First-principles data

Experimentally, I3Lu (R-3) has a band gap of 4.2 eV and a density of 5.6 g/cm³ (BiI3 type, single crystal). Calculations on rhombohedral I₃Lu [R-3, No. 148] with HSE06+D3 yield a calculated least direct gap of 4.03 eV, a density of 6.00 g/cm³ and an energy above competing phases of -305 meV/atom.
Calculations on LiAlI4 [P-42c] with r²SCAN+rVV10 yield a density of 3.89 g/cm³, an energy above competing phases of 7 meV/atom and a cohesive energy of 2.84 eV/atom.
Experiment gives LiNiO4P (olivine, Pnma) an ordered moment of 2.2 μB (for Ni). Calculations on monoclinic LiNiO₄P [Pc, No. 7] with r²SCAN+U yield a largest atomic moment of 1.67 μB, a magnetisation of 0.00 T and a lead of parallel spins over the best other order of -4 meV per magnetic atom.
Calculations on orthorhombic F₆MgSnSr [Pmn2₁, No. 31] with r²SCAN+rVV10 yield a calculated least direct gap of 3.90 eV.